Calculated properties

Cu₆InSn intermetallic [P4/mmm] by DFT (PBEsol) => average volume per atom 14 Å3/atom
BiAlO₃ (bismuth aluminum oxide) [P3m1] by r2SCAN+rVV10 => average volume per atom 13 Å3/atom
Pd₂As (palladium arsenide) [Cmc2₁] by r2SCAN meta-GGA => average volume per atom 16 Å3/atom [expt.: volume = 14.98 Å³/atom (diffraction)]
sodalite-type magnesium oxide by PBE+D3(BJ) => average volume per atom 15 Å3/atom [expt.: MgO (Fm-3m): volume = 9.28 Å³/atom (77 K, diffraction)]
InCrBr₃ (indium chromium bromide) [P2₁/c] by rev-vdW-DF2 => average volume per atom 28 Å3/atom
TaVCN [P31m], uniaxial strain ε = -0.75% along [11-20] by PET-OMat-S (machine-learned potential) => average volume per atom 10 Å3/atom
Ba₂ZrSnO₆ (barium zirconium tin oxide) [Fm-3m] by DFT (PBE) => average volume per atom 15 Å3/atom
cubic lead hafnate by DFT (PBE) => average volume per atom 14 Å3/atom [expt.: PbHfO3 (Pbam): volume = 14.10 Å³/atom (100 K, diffraction)]
Cd₂MnS₃ (cadmium manganese sulfide) [Imm2], uniaxial strain ε = +0.75% along [010] by CHGNet 0.3.0+D3(BJ) (machine-learned potential) => average volume per atom 24 Å3/atom
K₃Cl₂Br [P-3m1], (0001) biaxial strain, ε = +1% by CHGNet 0.3.0 (machine-learned potential) => average volume per atom 29 Å3/atom
Lu₂GaAlO₆ (lutetium gallium aluminum oxide) [C2/m] by DFT (PBEsol) => average volume per atom 11 Å3/atom
CdMg2ZnO4 [Amm2], +1.2% biaxial strain in the (001) plane by DFT (PBEsol) => average volume per atom 14 Å3/atom